DFT results

Zr2AuGa (I4/mmm); HSE12; volume: 19.2 Å³/atom
palladium(IV) fluoride (Fdd2); rev-vdW-DF2; volume: 12.5 Å³/atom [experiment: volume = 12.57 Å³/atom (diffraction)]
LiZnSO4F (C2/c); r²SCAN; volume: 11.0 Å³/atom
Li2ZnCl2Br2 (Cmmm); PBEsol+D3(BJ); volume: 19.3 Å³/atom